Simulation summary

BaZrNi8Sn2 (Cmmm), -2.25% uniaxial strain along [100] / PBE / lattice parameter along the a axis: 4.995 Å / unit-cell parameter b: 9.021 Å / lattice parameter c: 8.383 Å / theoretical density: 8.226 g/cm^3 / average nearest-neighbour interatomic distance: 2.551 Å / minimum first-shell coordination distance d_min of Zr: 2.777 Å
rock-salt strontium monoxide, P = 2 GPa / r2SCAN / lattice parameter along the a axis: 5.134 Å / theoretical density: 5.085 g/cm^3 / average nearest-neighbour interatomic distance: 2.567 Å / minimum first-shell coordination distance d_min of O: 2.567 Å / maximum first-shell O–neighbour separation r_max: 2.567 Å / volume change: -2.015 %; vs observed: SrO (Fm-3m) at ambient pressure: density = 4.9 g/cm³; SrO (cubic, Fm-3m) at ambient pressure: a = 5.16 Å
InCrBr3 (P21/c), -0.5% biaxial strain in the (001) plane / rev-vdW-DF2 / lattice parameter along the a axis: 4.103 Å / unit-cell parameter b: 14.72 Å / lattice parameter c: 9.338 Å / theoretical density: 4.801 g/cm^3 / average nearest-neighbour interatomic distance: 2.662 Å / minimum first-shell coordination distance d_min of Cr: 2.505 Å
MgGeO2 (Amm2, no. 38), P = 15 GPa / PBEsol / lattice parameter along the a axis: 2.908 Å / unit-cell parameter b: 3.018 Å / lattice parameter c: 9.303 Å / theoretical density: 5.244 g/cm^3 / average nearest-neighbour interatomic distance: 1.953 Å / minimum first-shell coordination distance d_min of Ge: 1.907 Å
LaRu3Si2 (P6/mmm, no. 191), P = 4 GPa / PBE / lattice parameter along the a axis: 5.652 Å / lattice parameter c: 3.574 Å / theoretical density: 8.367 g/cm^3 / average nearest-neighbour interatomic distance: 2.561 Å / minimum first-shell coordination distance d_min of Ru: 2.420 Å / maximum first-shell Ru–neighbour separation r_max: 2.420 Å; vs observed: LaRu3Si2 (P6/mmm) at ambient pressure: a = 5.676, c = 3.558 Å (powder XRD at room temperature)
MgCuPCl (Pmm2, no. 25), P = 3 GPa / PBE / lattice parameter along the a axis: 3.365 Å / unit-cell parameter b: 4.152 Å / lattice parameter c: 5.988 Å / theoretical density: 3.063 g/cm^3 / average nearest-neighbour interatomic distance: 2.314 Å / minimum first-shell coordination distance d_min of Mg: 2.423 Å
Al3GaP4 (Cm), +3.6% uniaxial strain along [010] / PBEsol / lattice parameter along the a axis: 14.21 Å / unit-cell parameter b: 3.996 Å / lattice parameter c: 6.588 Å / theoretical density: 2.750 g/cm^3 / average nearest-neighbour interatomic distance: 2.364 Å / minimum first-shell coordination distance d_min of Al: 2.364 Å
Cs2YAsSe (P-6m2, no. 187), biaxial ε_∥ = +2%, (0001) plane / LDA / lattice parameter along the a axis: 4.768 Å / lattice parameter c: 10.28 Å / theoretical density: 4.173 g/cm^3 / average nearest-neighbour interatomic distance: 3.108 Å / minimum first-shell coordination distance d_min of As: 2.753 Å / maximum first-shell As–neighbour separation r_max: 2.753 Å
TiCoGa5 (P4/mmm, no. 123), uniaxial strain ∥ [001]: -2% / PBE / lattice parameter along the a axis: 4.106 Å / lattice parameter c: 6.374 Å / theoretical density: 7.037 g/cm^3 / average nearest-neighbour interatomic distance: 2.533 Å / minimum first-shell coordination distance d_min of Ga: 2.431 Å / maximum first-shell Ga–neighbour separation r_max: 2.903 Å
R8 elemental silicon, biaxial ε_∥ = -1%, (0001) plane / PBE / lattice parameter along the a axis: 9.346 Å / lattice parameter c: 5.695 Å / theoretical density: 2.598 g/cm^3 / average nearest-neighbour interatomic distance: 2.361 Å / minimum first-shell coordination distance d_min of Si: 2.361 Å / maximum first-shell Si–neighbour separation r_max: 2.420 Å; vs observed: unstrained Si (phase not stated): density = 2.33 g/cm³ (p+ diffused layer)
orthorhombic dicalcium silicide / PBEsol / lattice parameter along the a axis: 7.458 Å / unit-cell parameter b: 4.787 Å / lattice parameter c: 8.933 Å / theoretical density: 2.254 g/cm^3 / average nearest-neighbour interatomic distance: 2.998 Å / minimum first-shell coordination distance d_min of Ca: 2.955 Å; vs observed: a = 7.691, b = 4.817, c = 9.048 Å (powder, diffraction, on the paper's own axes), density = 2.17 g/cm³ (PbCl2 type)
ordered In0.75Al0.25N (P3m1, no. 156) / PBE / lattice parameter along the a axis: 3.462 Å / lattice parameter c: 11.31 Å / theoretical density: 6.044 g/cm^3 / average nearest-neighbour interatomic distance: 2.070 Å
ordered In0.5Ga0.5N (P3m1, no. 156), uniaxial strain ∥ [1-100]: -0.75% / PBEsol / lattice parameter along the a axis: 3.337 Å / lattice parameter c: 5.508 Å / theoretical density: 6.609 g/cm^3 / average nearest-neighbour interatomic distance: 1.990 Å / minimum first-shell coordination distance d_min of In: 2.101 Å / maximum first-shell In–neighbour separation r_max: 2.170 Å
BaSrHfZrO6 (Pmmm, no. 47), uniaxial strain ∥ [001]: +1% / PBEsol / lattice parameter along the a axis: 4.136 Å / unit-cell parameter b: 5.837 Å / lattice parameter c: 5.920 Å / theoretical density: 6.862 g/cm^3 / average nearest-neighbour interatomic distance: 2.239 Å / minimum first-shell coordination distance d_min of O: 2.068 Å
Nb2Mo2SSe7 (P3m1, no. 156), biaxial ε_∥ = +1%, (0001) plane / PBE+D3(BJ) / lattice parameter along the a axis: 3.369 Å / lattice parameter c: 24.95 Å / theoretical density: 6.518 g/cm^3 / average nearest-neighbour interatomic distance: 2.546 Å / minimum first-shell coordination distance d_min of Mo: 2.545 Å / maximum first-shell Mo–neighbour separation r_max: 2.546 Å
RuCo2NiSi8 (Cmmm, no. 65), biaxial ε_∥ = -1%, (001) plane / PBEsol / lattice parameter along the a axis: 7.536 Å / unit-cell parameter b: 10.89 Å / lattice parameter c: 3.833 Å / theoretical density: 5.303 g/cm^3 / average nearest-neighbour interatomic distance: 2.309 Å / minimum first-shell coordination distance d_min of Co: 2.276 Å
hcp Co (P63/mmc), -1% uniaxial strain along [0001] / PBEsol / lattice parameter along the a axis: 2.459 Å / lattice parameter c: 3.923 Å / theoretical density: 9.529 g/cm^3 / average nearest-neighbour interatomic distance: 2.421 Å / minimum first-shell coordination distance d_min of Co: 2.421 Å / maximum first-shell Co–neighbour separation r_max: 2.459 Å; vs observed: unstrained Co (hexagonal, P63/mmc): a = 2.51 Å; unstrained Co (α, hcp, P63/mmc): density = 8.9 g/cm³ (293 K)
Fe2O3 (iron sesquioxide) (R-3c, no. 167) / PBEsol / lattice parameter along the a axis: 4.711 Å / lattice parameter c: 13.21 Å / theoretical density: 6.265 g/cm^3 / average nearest-neighbour interatomic distance: 1.871 Å / minimum first-shell coordination distance d_min of O: 1.871 Å / maximum first-shell O–neighbour separation r_max: 1.944 Å; vs observed: Fe2O3 (hematite, R-3c): density = 5.1 g/cm³ (natural mineral)
HfZrTi2O8 (P-4m2, no. 115), biaxial ε_∥ = -2.4%, (110) plane / PBEsol / lattice parameter along the a axis: 3.892 Å / lattice parameter c: 9.845 Å / theoretical density: 5.501 g/cm^3 / average nearest-neighbour interatomic distance: 1.967 Å / minimum first-shell coordination distance d_min of Ti: 1.946 Å / maximum first-shell Ti–neighbour separation r_max: 1.974 Å
TiPt3SSe7 (Pm, no. 6), uniaxial strain ∥ [010]: +0.8% / r2SCAN+D3(BJ) / lattice parameter along the a axis: 6.234 Å / unit-cell parameter b: 3.681 Å / lattice parameter c: 11.20 Å / theoretical density: 7.869 g/cm^3 / average nearest-neighbour interatomic distance: 2.468 Å / minimum first-shell coordination distance d_min of Ti: 2.322 Å
ScAlTa2O8 (Imm2, no. 44) / PBE / lattice parameter along the a axis: 6.655 Å / unit-cell parameter b: 6.683 Å / lattice parameter c: 6.144 Å / theoretical density: 6.829 g/cm^3 / average nearest-neighbour interatomic distance: 1.967 Å
MoHfP2 (P-3m1, no. 164) / PBE / lattice parameter along the a axis: 3.316 Å / lattice parameter c: 6.758 Å / theoretical density: 8.678 g/cm^3 / average nearest-neighbour interatomic distance: 2.521 Å / minimum first-shell coordination distance d_min of Mo: 2.488 Å / maximum first-shell Mo–neighbour separation r_max: 2.488 Å
PbZrO3 (Amm2), at 1.5 GPa / PBEsol / lattice parameter along the a axis: 4.092 Å / unit-cell parameter b: 5.838 Å / lattice parameter c: 5.953 Å / theoretical density: 8.089 g/cm^3 / average nearest-neighbour interatomic distance: 2.084 Å; vs observed: PbZrO3 (Pbam) at ambient pressure: density = 8.3 g/cm³; PbZrO3 (Amm2): a = 4.134, b = 5.89, c = 5.897 Å (diffraction, on the paper's own axes)
LaNi2Ge2 (I4/mmm) / PBE / lattice parameter along the a axis: 4.216 Å / lattice parameter c: 9.924 Å / theoretical density: 7.561 g/cm^3 / average nearest-neighbour interatomic distance: 2.570 Å; vs observed: a = 4.187, c = 9.918 Å (CeAl2Ga2 type)